Simulation summary

Crystal, Space group, Case, Method, Remark, Result, expt.
Ca3Ni3Ga8, P-1, "Zn substituting for Ga (7-fold site), 1 in 16", HSE, -, density of states within about 0.4 eV of the Fermi level 0.268 states/eV per atom, -
La2VPt3Si4, P-4m2, -, r²SCAN, -, density of states within about 0.4 eV of the Fermi level 0.467 states/eV per atom; spin polarisation near the Fermi level 6.94 %; largest spin moment on one atom 2.067 μB, -
Cs2CaCl2IBr, Cmcm, -, AM05, doubtful: it includes the strain energy of another functional's geometry, formation energy -2.3 eV per atom, -
ZrAgCu, P-6m2, "neutral C interstitial, 36-atom cell, from the pure elements", PET-OMat-S (machine-learned potential), -, formation energy 1.3 eV, -
Mg4ZnGa intermetallic, -, "slab model of the (110) surface, ca. 12 Å thick, outermost gallium exchanged for indium", HSE12, -, work function 3.9 eV, -
In13Bi3 intermetallic, Amm2, -, GGA-PBEsol, -, density of states within about 0.4 eV of the Fermi level 0.483 states/eV per atom, -
ordered Ta0.875Nb0.125C, P2/m, -, r²SCAN, -, lattice constant a 5.468 Å; lattice constant b 3.156 Å; lattice constant c 10.47 Å, -
Ti4IrCo intermetallic, P4/mmm, -, BLYP, -, density of states within about 0.2 eV of the Fermi level 0.650 states/eV per atom; spin polarisation near the Fermi level 1.36 %; largest spin moment on one atom 0.244 μB, -
HfNi4Al3 intermetallic, P4/mmm, "Al_{Hf}× defect, supercell of 32 atoms", rev-vdW-DF2, -, density of states within about 0.4 eV of the Fermi level 0.500 states/eV per atom, -
Yb3GdCu8 intermetallic, P-4m2, -, TM, 4f moments left out, density of states within about 0.4 eV of the Fermi level 0.622 states/eV per atom; spin polarisation near the Fermi level -3.74 %; largest spin moment on one atom 6.858 μB, -
CaY2O2, I4/mmm, "(101) surface, 11.3 Å film", MS-PBEl, doubtful: it includes the strain energy of another functional's geometry, surface energy 0.7 J/m², -
tantalum molybdenum selenide TaMoSe4, -, "V_{Se}× defect (next to 1 Mo and 2 Ta) in a sheet, supercell of 36 atoms", r²SCAN, -, height between the outermost atoms 3.635 Å; mean outward shift of the defect site's first shell of neighbours -0.107 Å; largest shift of a host atom 0.233 Å, -
D019 WIr3, P63/mmc, "Lu_{W} defect, substituted fraction x = 1/6", HISS, -, density of states within about 0.4 eV of the Fermi level 0.323 states/eV per atom, -
CrIr2 intermetallic, Cmcm, "(001) slab, 4.2 Å thick film", HSE, -, density of states within about 0.2 eV of the Fermi level 0.819 states/eV per atom, -
PdNi4AlP, P4/mmm, "Ga substituting for Al, 1 in 4", HISS, -, density of states within about 0.4 eV of the Fermi level 0.126 states/eV per atom, -
Sc4PdNi3 intermetallic, R-3m, "Au_{Pd} defect, substituted fraction x = 1/4", GGA-PBEsol, -, density of states within about 0.4 eV of the Fermi level 0.698 states/eV per atom, -
potassium calcium cadmium antimonide K2CaCdSb2, P-4m2, -, HSE, -, calculated widest gap near the Fermi level 1.312 eV; calculated gap between filled and empty levels 1.312 eV, -
Ca4LuB3O10, Cm, "Ge_{B} defect (site 2 of 2), substituted fraction x = 1/6", HSE, -, net spin moment of the cell 1 μB; largest spin moment on one atom 0.122 μB, -
Zr5GaSn2 intermetallic, I4/mcm, "(101) slab, 12.2 Å thick film", BLYP, -, work function 2.9 eV, -
Hg2Zn2SeTe3, P3m1, "(11-20) slab, 8.7 Å thick film", HSEsol, -, calculated smallest direct gap 1.802 eV, -
PtSn2, P21/c, -, GGA-PBEsol, -, volume 23 Å³ per atom, PtSn2 (Fm-3m): volume 22.25 Å³/atom (diffraction)
SrAu2In, R-3m, "Mg substituting for In, 1 in 8", r²SCAN, -, lattice constant a 4.749 Å; lattice constant c 15.55 Å; mean distance from the doped site to its 6 nearest neighbours 2.756 Å; change in volume per atom -0.207 %, -
indium gallium phosphide In2GaP3, C2/m, -, r²SCAN, -, density of states within about 0.4 eV of the Fermi level 0.462 states/eV per atom, -
Ta2NbW9 intermetallic, Immm, -, GGA-PBEsol, -, transverse speed of sound in a polycrystal 2.680 km/s; elastic Debye temperature 353.5 K, -
Sc2Au2Zn3 intermetallic, C2/m, "(100) slab, 8.8 Å thick film", r²SCAN, -, mean distance to the nearest neighbour 2.592 Å; distance between the film's outermost nuclei 6.705 Å; shortest distance between two atoms 2.481 Å, -
W3Mo4, I4/mmm, "neutral W vacancy (next to 4 Mo and 4 W), 35-atom cell, W-rich", HSE, doubtful: it includes the strain energy of another functional's geometry, formation energy 4.0 eV, -
InGa5P2As4, Pmm2, "Hg_{Ga} defect (site 1 of 5), substituted fraction x = 1/10", r²SCAN+rVV10, doubtful: it includes the strain energy of another functional's geometry, substitution energy 1.9 eV, -
CaLaNiCu, Amm2, "(110) surface, 5.7 Å film", HSE, -, work function 2.5 eV, -
IrCoNiAl3, Amm2, -, r²SCAN, -, lattice constant a 2.923 Å; lattice constant b 4.119 Å; lattice constant c 12.34 Å; density 8.738 g/cm³; mean distance to the nearest neighbour 2.484 Å; shortest distance between two atoms 2.447 Å, -
ZrTi2N3, P-3m1, "neutral Zr vacancy, 48-atom cell, from the pure elements", PET-OMAD-S (machine-learned potential), -, formation energy 3.2 eV, -
lithium strontium copper fluoride LiSrCuF6, P312, "Br_{F} defect, substituted fraction x = 1/18", GGA-PBEsol, -, net spin moment of the cell 6 μB; largest spin moment on one atom 1.124 μB, -
Cs2GeClBr5, I4mm, "Si_{Ge} defect, substituted fraction x = 1/4", optB88-vdW, doubtful: it includes the strain energy of another functional's geometry, substitution energy -0.9 eV, -